First-principles data

Within r²SCAN+D3(BJ)-ATM, monoclinic MoZr5 in C2/m, No. 12 ((001)-plane biaxial strain: +1.2%) is found to have a volume of 21.8 Å³/atom.
RuAuZn2 in Fm-3m was studied in WC, where its volume equals 14.0 Å³/atom.
BaSrZnAg in F-43m was studied in DFT (PBEsol), where its volume equals 30.1 Å³/atom.
Within DFT (PBEsol), rhombohedral MoB3 in R-3m, No. 166 ((0001)-plane biaxial strain: +1.6%) is found to have a volume of 9.2 Å³/atom.
AlB7N8 in P3m1 (-1% biaxial strain in the (0001) plane) was studied in DFT (PBEsol), where its volume equals 6.3 Å³/atom.
MgSnPAs in I212121 was studied in DFT (r2SCAN), where its volume equals 26.3 Å³/atom.
Rb2AuCl in P4/mmm was studied in PET-OMat-S (machine-learned potential), where its volume equals 34.6 Å³/atom.
Sc2ZrZn6 in P6/mmm was studied in DFT (r2SCAN), where its volume equals 17.0 Å³/atom.
Within MACE-MPA-0 (machine-learned potential), tetragonal Mg3BN3 in P4/mmm, No. 123 ((001)-plane biaxial strain: +3%) is found to have a volume of 11.4 Å³/atom. Experimentally, unstrained Mg3BN3 (P63/mmc) has a volume of 12.46 Å³/atom (diffraction).
Within hybrid DFT (HSE06), tetragonal ordered Mg0.5Cd0.5O in I-42d, No. 122 (under 12 GPa pressure) is found to have a volume of 11.9 Å³/atom.
tetragonal ordered ZnSe0.125Te0.875 in P-4m2, No. 115 was studied in BLYP+D3(BJ), where its volume equals 27.2 Å³/atom.
trigonal AlSrCsI6 in P312, No. 149 was studied in DFT (r2SCAN), where its volume equals 51.1 Å³/atom.